DFT results

[r2SCAN+SOC] NbCuNi6 (Cmmm), at 8 GPa: theoretical band gap = 0.0 eV
[optB88-vdW] Li3Zn intermetallic (P-6m2): theoretical band gap = 0.0 eV
[PBEsol+U] rubidium lithium hafnium fluoride (RbLiHfF6) (P312): theoretical band gap = 7.4 eV
[GLLB-SC] 6H-silicon carbide, at 2.5 GPa: theoretical band gap = 3.4 eV [observed: SiC (6H, P63mc) at ambient pressure: band gap 2.86 eV (298 K, indirect)]
[rev-vdW-DF2] RuNiCuAl3 intermetallic (P4mm): theoretical band gap = 0.0 eV
[HSE06] scandium gallium phosphide (Sc2GaP) (R-3m): theoretical band gap = 0.0 eV
[mBJ] YZnAsO (P4/nmm), on the lattice of YZnPO: theoretical band gap = 1.9 eV [observed: unstrained YZnAsO (P4/nmm): band gap 1.9 eV (optical)]
[HSE06] PtCu3 intermetallic (R-3m): theoretical band gap = 0.0 eV [observed: PtCu3 (disordered fcc (A1), Fm-3m): band gap 0 eV (metallic, no gap)]
[HSE06] L12 NbRh3, -3% biaxial strain in the (111) plane, other dimensions held: theoretical band gap = 0.0 eV
[optB88-vdW] InAl3N3As (P3m1): theoretical band gap = 0.0 eV
[HSE06] MgSnBr6 (R-3), +3% biaxial strain in the (0001) plane, other dimensions held: theoretical band gap = 2.2 eV
[r²SCAN] SrHfPt2 intermetallic (P4/mmm): theoretical band gap = 0.0 eV